{"compound": "Pt3ZnPbSb", "space_group": "Amm2", "method": "HSE06", "calculated bandgap energy [eV]": 0.00}
{"compound": "2H-YCuO2", "space_group": "P6_3/mmc", "system": "(10-10)-plane biaxial strain: +2.4%, cell clamped out of plane", "method": "DD-RSH-CAM", "calculated bandgap energy [eV]": 4.77, "experimental value": "unstrained YCuO2 (phase not stated): optical gap 3.5 eV"}
{"compound": "CaMnAlIn2", "space_group": "P4/mmm", "method": "PBEsol", "remark": "not the ground state; doubtful", "near-Fermi-level density of states (DOS, window half-width ≈ 0.2 eV) [states/eV per atom]": 0.382, "elastic modulus C11 [GPa]": 208.0, "elastic modulus C12 [GPa]": 4.39, "elastic modulus C13 [GPa]": 6.30, "elastic modulus C33 [GPa]": 173.8, "elastic modulus C44 [GPa]": 4.43}
{"compound": "C10H8Br2F2Sb2Pt", "space_group": "P-1", "system": "+2% equibiaxial strain in (100)", "method": "HSE06+D3", "maximum first-shell bond length around carbon [Å]": 1.398}
{"compound": "Mn6Ge2P", "space_group": "P-62m", "system": "ferromagnetic", "method": "SCAN+rVV10", "remark": "doubtful: it relaxed to a cell whose proportions differ from the given one's by over 8%", "mean atomic volume [Å³ per atom]": 12.9}
{"compound": "Pb6SSe4Te", "space_group": "P3m1", "method": "PET-OMat-S (machine-learned potential)", "mean atomic volume [Å³ per atom]": 30.4}
{"compound": "CaHOBr", "space_group": "P63mc", "method": "HSE06", "remark": "doubtful: it includes the strain energy of another functional's geometry", "formation enthalpy [eV atom⁻¹]": -2.13}
{"compound": "C11H24Cl6Ga2Te2", "space_group": "P-1", "method": "rVV10", "formation enthalpy [eV atom⁻¹]": -0.38}
{"compound": "Fe4Ga3Si", "space_group": "Im-3m", "method": "MACE-MPA-0 (machine-learned potential)", "mean atomic volume [Å³ per atom]": 11.8}
{"compound": "Hf5MoCo4", "space_group": "P4/mmm", "method": "PBEsol", "formation enthalpy [eV atom⁻¹]": -0.31}
{"compound": "Sr2LaSnO", "space_group": "P4/mmm", "method": "SevenNet-0 (machine-learned potential)", "elastic modulus C44 [GPa]": 21.96, "Poisson's ratio (Hill)": 0.317, "longitudinal acoustic velocity (polycrystalline average) [km/s]": 3.787, "polycrystalline shear wave velocity [km/s]": 1.961, "Debye temperature (elastic) [K]": 217.5}
{"compound": "TiIr5", "space_group": "F-43m", "method": "HSE06", "calculated bandgap energy [eV]": 0.00}
{"compound": "tetragonal YNbO4", "system": "-1% equibiaxial strain in (001)", "method": "PBEsol", "mean atomic volume [Å³ per atom]": 12.0, "experimental value": "unstrained YNbO4 (C2/c): volume 12.22 Å³/atom (diffraction)"}
{"compound": "Ta9Nb2", "space_group": "C2/m", "method": "PET-OMAD-S (machine-learned potential)", "remark": "without LO-TO splitting", "highest Γ-point phonon frequency [cm⁻¹]": 174}
{"compound": "NbTaCu2Al4", "space_group": "C2", "method": "HSE06", "formation enthalpy [eV atom⁻¹]": -0.15}
{"compound": "WC-type WN", "system": "under +4.5% shear between [0001] and [1-100]", "method": "optB88-vdW", "near-Fermi-level density of states (DOS, window half-width ≈ 0.2 eV) [states/eV per atom]": 0.545, "average Fermi velocity [10⁵ m/s]": 6.525, "energy difference ΔE with respect to the unstrained lattice [meV per atom]": 6.631, "stress in shear [GPa]": 4.483}
{"compound": "ZrNbC2", "space_group": "P-6m2", "system": "pressure: 5 GPa", "method": "WC", "near-Fermi-level density of states (DOS, window half-width ≈ 0.2 eV) [states/eV per atom]": 0.506, "average Fermi velocity [10⁵ m/s]": 4.440}
{"compound": "C4H4TlI3N2", "space_group": "P-1", "method": "LDA", "calculated minimum direct band gap [eV]": 1.804}
{"compound": "Au4In3Sn2Sb", "space_group": "P3m1", "method": "LDA", "near-Fermi-level density of states (DOS, window half-width ≈ 0.2 eV) [states/eV per atom]": 0.358}
{"compound": "GaAsS4", "space_group": "I-4", "method": "r2SCAN", "min. optical phonon freq. at Γ (imag. as negative) [cm⁻¹]": 92.09}
{"compound": "YSO", "space_group": "Cm", "method": "PBEsol", "Debye temperature (elastic) [K]": 360.3}
{"compound": "AlIn3Ga4As6Sb2", "space_group": "Pm", "method": "r2SCAN", "mean atomic volume [Å³ per atom]": 26.4}
{"compound": "ZrCo2Sb2", "space_group": "P-3m1", "method": "PBEsol", "mean atomic volume [Å³ per atom]": 17.8}
{"compound": "FePtSe", "space_group": "P-3m1", "system": "same cell size and shape as FeNiSe", "method": "LDA", "net magnetization [μB/atom]": 0.32}